First-principles data

Formula  Space group  Case  expt.  Theory  Remark  Result
InSbSe3  Pnma  -  band gap = 0.92 eV (optical measurement)  HSE06+D3  -  computed VBM–CBM gap 1.49 eV
TiTaSi  Fddd, no. 70  -  -  r2SCAN, from the Fermi surface  -  average plasma frequency 3.20 eV
Ag2HgSnTeSe3  P1, no. 1  -  -  HSE06  -  formation energy -0.32 eV per atom
ScFe3Si2  P6/mmm, no. 191  (21-30) slab  -  r2SCAN  -  workfunction 3.82 eV
Mg3TeO6  R-3, no. 148  -  -  HSE06  -  300 K lattice thermal conductivity (LTC) along a from the Peierls–Boltzmann equation using HSE06 7.44 W m-1 K-1; κ_ph,b (300 K, HSE06 BTE) 7.44 W m-1 K-1; HSE06 κ_ph(300 K) along the crystallographic c axis from the Peierls–Boltzmann equation 7.48 W m-1 K-1; phonon MFP at 50% of cumulative κ_L at 300 K from the HSE06 Boltzmann transport equation 37.0 nm; isotropic average of κ_l at 300 K in the absence of isotopic disorder (HSE06 Boltzmann transport calculation) 7.54 W m-1 K-1; τ_4ph⁻¹/τ_tot⁻¹ for heat-carrying phonons at T = 300 K (HSE06, Boltzmann equation) 7.0 %
Tb2PtAl4Ge2  I4/mmm  -  -  r2SCAN  -  bulk resistivity at room temperature 31.4 micro-ohm cm
Bi2CdO4  I41/amd, no. 141  -  -  HSE06  -  computed VBM–CBM gap 4.22 eV
B2 CoGa  Pm-3m, no. 221  -  -  PBEsol  -  total magnetic moment per atom 0.00 μB per atom
Si2Se  Ama2, no. 40  -  -  r2SCAN  -  formation energy -0.06 eV per atom
ordered ZnTe0.5Se0.5  P-4m2, no. 115  (100) slab  -  r2SCAN  -  E_surf 0.34 J m⁻²
RbAu3Ga2  Pnma, no. 62  -  -  r2SCAN  -  formation energy -0.36 eV per atom
AgCNTe  R3m, no. 160  -  -  HSE06  -  computed VBM–CBM gap 2.67 eV
CuBe2GaTe4  I-42m, no. 121  temperature: 300  -  HSE06  -  HSE06 κ_ph(300 K) along the crystallographic c axis from the Peierls–Boltzmann equation 16.90 W m-1 K-1
NaSrZn2GaSi  Fmmm  -  -  r2SCAN+rVV10  -  computed VBM–CBM gap 0.00 eV
La2Pt3Ge  Pmm2  -  -  r2SCAN  -  average volume per atom 22.7 Å^3/atom
AgAlGeSe4  I-4, no. 82  -  -  r2SCAN+rVV10  -  average volume per atom 24.8 Å^3/atom
NdFe2Al  Pmma, no. 51  -  -  r2SCAN+rVV10  -  modulus of rigidity 48 GPa; Young modulus 121 GPa
ZnSe  P63mc, no. 186  -  ZnSe (F-43m): shear modulus = 28.9 GPa (polycrystal, ultrasonic pulse-echo overlap), Young's modulus = 70.3 GPa (polycrystal, CVD material)  r2SCAN  -  modulus of rigidity 30 GPa; Young modulus 78 GPa
BaCdGeTe4  Ama2, no. 40  -  -  HSE06  -  computed VBM–CBM gap 1.22 eV
MgTaN2  I41/amd  -  -  r2SCAN  -  modulus of rigidity 192.1 GPa; Young modulus 464 GPa
ordered Hf0.5Zr0.5Ir  Amm2, no. 38  -  -  r2SCAN  -  formation energy -0.97 eV per atom
K3NaCr2O8  C2/c  -  -  r2SCAN  -  computed VBM–CBM gap 3.29 eV
Tm3MgRh4  R-3m, no. 166  -  -  r2SCAN  -  density 10.97 g/cm3; energy relative to the most stable decomposition products 2 meV per atom; density of states at the Fermi energy 0.28 per eV per atom
SrMg5O6  C2/m, no. 12  -  -  r2SCAN  -  formation energy -2.81 eV per atom
BeGaAlTe4  I-4  -  -  HSE06  -  formation energy -0.50 eV per atom
Cu2CdSiSeS3  Cm, no. 8  -  -  a fit to the RPA's screening (on r2SCAN's bands)  -  inverse screening length μ 1.28 Å⁻¹
Sc5Ti3N8  R-3m, no. 166  -  -  r2SCAN  -  electrical resistivity of a square nanowire 8 nm wide at 300 K (r2SCAN, with any SOC correction) 31.6 micro-ohm cm; τ_Drude (300 K, r2SCAN, SOC-corrected where applicable) 11.6 fs; Ziman resistivity ρ_e-ph at T = 77 K (r²SCAN plus SOC correction, if any) 0.74 micro-ohm cm; plasma frequency ω_p (r²SCAN, with any spin-orbit correction) 5.25 eV; relative temperature coefficient of the electron-phonon resistivity, d(ln ρ)/dT, at 300 K 0.492 % per K; ratio of worst-direction to best-direction resistivity in r2SCAN, after any SOC correction 1.03
Ag2SiO3  P212121, no. 19  -  -  Boltzmann equation in r2SCAN  -  r2SCAN BTE coherent share of κ_lat at 300 K 29.55 %; ratio of κ_L in the most conductive direction to that in the least conductive at 300 K (Boltzmann transport, r²SCAN) 1.85; smallest principal value of the lattice thermal conductivity tensor at 300 K calculated with the r²SCAN functional 1.07 W m-1 K-1; mean relative phonon linewidth at 300 K (BTE, r2SCAN) 4.36 %; lattice thermal conductivity (κ_xx + κ_yy + κ_zz)/3 at 300 K (r2SCAN, BTE) 1.48 W m-1 K-1
Mn5Ge3  P63/mcm, no. 193  gap: HSE06  -  an index that was given by hand  with an index that was given by hand  mask ΔBF between two pitches 9.4 nm; thickness giving an optical density (OD) of 3 at a wavelength of 193 nm 49 nm; contrast of the reticle's dense line/space pattern 93.5 %; Re(ñ) of the film at 193 nm 1.46; film k at 193 nm 2.22
Na2Mg5Ga3  I4/mmm, no. 139  -  -  r2SCAN  -  average volume per atom 22.7 Å^3/atom
Mn2In2O7  Fd-3m, no. 227  gap: HSE06, wavelength: 589, thickness: 200  -  r2SCAN+U with independent particles and HSE06's gap, where absorption reaches 1 per μm  by direct transitions alone, 0.59 eV above the indirect gap  absorption onset (α = 1 μm⁻¹) 3.24 eV
NaCl-type RaSe  -  -  -  r2SCAN+rVV10  -  modulus of rigidity 21 GPa; Young modulus 53 GPa